rSCAN run on MnVC2 in P-6m2, -3% uniaxial strain along [0001] finished: calculated energy gap = 0.00 eV
PW91 run on ordered SnS0.25Se0.5Te0.25 in Pm, #6 finished: hole eff. mass (directional harmonic avg.) = 0.437 mₑ
GGA-PBEsol run on Sr2HfTiO6 in Pmm2 finished: ΔEf = -3.30 eV/atom
GGA-PBE run on ordered Hf0.4Zr0.6O2 in I4/mmm, #139, +1% biaxial strain parallel to (001) finished: hole eff. mass (directional harmonic avg.) = 0.711 mₑ, E_strain = 3.747 meV/atom, average in-plane normal stress (+ tensile, − compressive) = 5.776 GPa
r²SCAN run on Ga2Al3P4As in Imm2 finished: hole eff. mass (directional harmonic avg.) = 0.290 mₑ
SevenNet-l3i5+D3(BJ) (machine-learned potential) run on ZrSiO4 in P-6m2, #187 finished: average volume per atom = 23.9 Å^3/atom; vs experiment: ZrSiO4 (I41/amd): volume 10.91 Å³/atom (diffraction)
HSE06@PBE run on ordered Ge0.25Si0.75O2 in Fmm2, #42 finished: calculated Eg (direct) = 6.741 eV
MACE-MPA-0 (machine-learned potential) run on AuAgGa2 in Fm-3m, #225 (remark: without LO-TO splitting) finished: ω_max(Γ) = 113 cm-1